Simulation summary

orthorhombic GaAlBSb3 [#20] by WC → electron effective mass m* 0.07 m_e
wurtzite BeSe [P63mc] by MACE-MPA-0 (machine-learned potential) → atomic volume 17.9 Å³/atom
cubic ordered Ba0.5Sr0.5TiO3 [#225] by LDA (VWN) → calculated electronic band gap 1.78 eV; vs expt.: Ba0.5Sr0.5TiO3 (alloy, Pm-3m): optical gap 3.2 eV (film, spin-coated at 8000 rpm on Si, annealed at 850 C, Tauc plot from reflectance)
monoclinic ordered Ge1.5Si1.5N4 [#6], uniaxially strained by -0.75% along [010] by PET-MAD-S 1.6 (machine-learned potential) → atomic volume 11.3 Å³/atom
cubic Co3PbC [#221] by DFT (r2SCAN) (remark: doubtful) → Voigt–Reuss–Hill shear modulus 79.53 GPa, isotropic Young's modulus in the Voigt–Reuss–Hill (VRH) scheme 207.0 GPa, elastic stiffness constant C11 317.2 GPa, elastic stiffness constant C12 101.8 GPa, elastic stiffness constant C44 64.81 GPa, Poisson's ratio (Voigt–Reuss–Hill average) 0.301
NaSbO2 [R-3m] by SevenNet-l3i5 (machine-learned potential) → K_0 71 GPa
B2 CsCl by DFT-PBEsol (remark: without LO-TO splitting) → ω_max(Γ) 93 cm⁻¹; vs expt.: CsCl (Pm-3m): highest zone-centre phonon 101 cm⁻¹ (film, far-infrared transmission)
trigonal Ga2AlAs3 [#156] by r2SCAN+D3(BJ) → electron effective mass m* 0.08 m_e